Calculated properties

LDA predicts that the (110) surface of chalcopyrite CuInSe2 (I-42d) (12.2 Å film) has an electron affinity of 4.7 eV. Measurements on CuInSe2 (chalcopyrite, I-42d) find an electron affinity of 4.58 eV (300 K).
r2SCAN+rVV10 gives the (110) face of orthorhombic NaLiAl2Se4 (C222_1, orthorhombic) (13.2 Å film) an electron affinity of 2.8 eV.
PBE predicts that the (001) face of alpha-cristobalite silica (5.3 Å film) has an electron affinity of 4.6 eV. In experiments on SiO2 (amorphous), the electron affinity is 0.9 eV (298 K).
LDA predicts that a two-dimensional crystal of monoclinic BiInSb2Te6 (Cm, monoclinic) (2 layers) (remark: doubtful) has an electron affinity of 4.9 eV.
HSE06 predicts that a sheet of WS2 (P63/mmc) (2 layers) has an electron affinity of 3.8 eV. In experiments on WS2 (R3m), the electron affinity is 3.62 eV (film, 1 layer, inverse photoemission with UPS).
PBE0@PBE predicts that a two-dimensional crystal of Janus SnSSe (P3m1, trigonal) (3 layers) (remark: doubtful) has an electron affinity of 5.3 eV.
BLYP predicts that the (11-20) face of rhombohedral ordered Sc0.5Al0.5N (R3m, rhombohedral) (8.2 Å film) has an electron affinity of 2.1 eV.
r2SCAN predicts that the (110) surface of chalcopyrite LiInTe2 (I-42d) (9.2 Å film) has an electron affinity of 3.8 eV.